We ran DD-RSH-CAM on In₄P₃As (#25) and found that its calculated widest gap near the Fermi level is 1.022 eV and its calculated gap between filled and empty levels is 1.022 eV.
When Au substituting for Mg in MgTiF6 (R-3) (1 in 4) is calculated with HSE (remark: doubtful), the calculated widest gap near the Fermi level is 1.707 eV.
Experimentally, undoped AlN (zinc blende, F-43m) has a band gap of 5.34 eV (indirect). When Ru substituting for Al in AlN (F-43m) (3.7% Ru) is calculated with GGA-PBEsol, the calculated widest gap near the Fermi level is 1.766 eV and the calculated gap between filled and empty levels is 0.000 eV.
We ran HSE on a neutral O vacancy in La2NiTiO6 (R-3) (30-atom cell) (remark: not the ground state) and found that its calculated widest gap near the Fermi level is 1.464 eV, its calculated gap between filled and empty levels is 1.227 eV, its net spin moment of the cell is 6 μB and its largest spin moment on one atom is 1.732 μB.
When Pt substituting for Ca (Pt_Ca) in monoclinic CaGe₂O₅ (1 of 4 replaced) is calculated with HSE12, the calculated widest gap near the Fermi level is 3.146 eV and the calculated gap between filled and empty levels is 3.146 eV.
We ran CAM-B3LYP on H₃GaNF₃ (#5) and found that its calculated widest gap near the Fermi level is 10.73 eV and its calculated gap between filled and empty levels is 10.73 eV.
When Y substituting for Sr in double perovskite Sr2AlTaO6 (Fm-3m) (25% Y) is calculated with DFT-LDA, the calculated widest gap near the Fermi level is 3.805 eV and the calculated gap between filled and empty levels is 0.000 eV.
When a neutral H interstitial defect (Hᵢ) in Mg₃MnN₃ (#147) (42-atom simulation cell) is calculated with PBE0, the calculated widest gap near the Fermi level is 2.042 eV, the calculated gap between filled and empty levels is 2.042 eV, the net spin moment of the cell is 1 μB and the largest spin moment on one atom is 2.296 μB.
We ran r²SCAN0 on KNaPtTe₂ (#36) and found that its calculated widest gap near the Fermi level is 2.501 eV and its calculated gap between filled and empty levels is 2.501 eV.
When Cl substituting for Br (Cl_Br) in YHBrI (#186) (1 of 8 replaced) is calculated with rVV10, the calculated widest gap near the Fermi level is 3.022 eV and the calculated gap between filled and empty levels is 3.022 eV.
We ran HSEsol on AsP₃ (#8) and found that its calculated widest gap near the Fermi level is 0.356 eV and its calculated gap between filled and empty levels is 0.356 eV.
We ran r²SCAN+rVV10 on a neutral Te vacancy defect (Vac_Te) (site 4 of 4) in Mg₂Zn₅Te₇ (#44) (28-atom simulation cell) and found that its calculated widest gap near the Fermi level is 1.921 eV and its calculated gap between filled and empty levels is 1.921 eV.
When a neutral Rh vacancy in a sheet of GeRhTe3 (30-atom cell) is calculated with HSE (remark: doubtful: a missing or small moment may come from starting with too little spin, or none), the calculated widest gap near the Fermi level is 0.720 eV and the calculated gap between filled and empty levels is 0.000 eV.
We ran DD-RSH-CAM on Cu₂Al₂SSe₃ (#5) and found that its calculated widest gap near the Fermi level is 3.153 eV and its calculated gap between filled and empty levels is 3.153 eV.
When RbTlIn₂Cl₄ (#10) is calculated with LAK, the calculated widest gap near the Fermi level is 2.597 eV and the calculated gap between filled and empty levels is 2.597 eV.
In the lab, undoped Fe3Al2Si3 (P-1) shows a band gap of 0.18 eV (polycrystal, Arrhenius plot of resistivity). When C substituting for Si (C_Si) (6-fold site) in Fe₃Al₂Si₃ (#2) (1 of 12 replaced) is calculated with HSE, the calculated widest gap near the Fermi level is 1.061 eV and the calculated gap between filled and empty levels is 1.061 eV.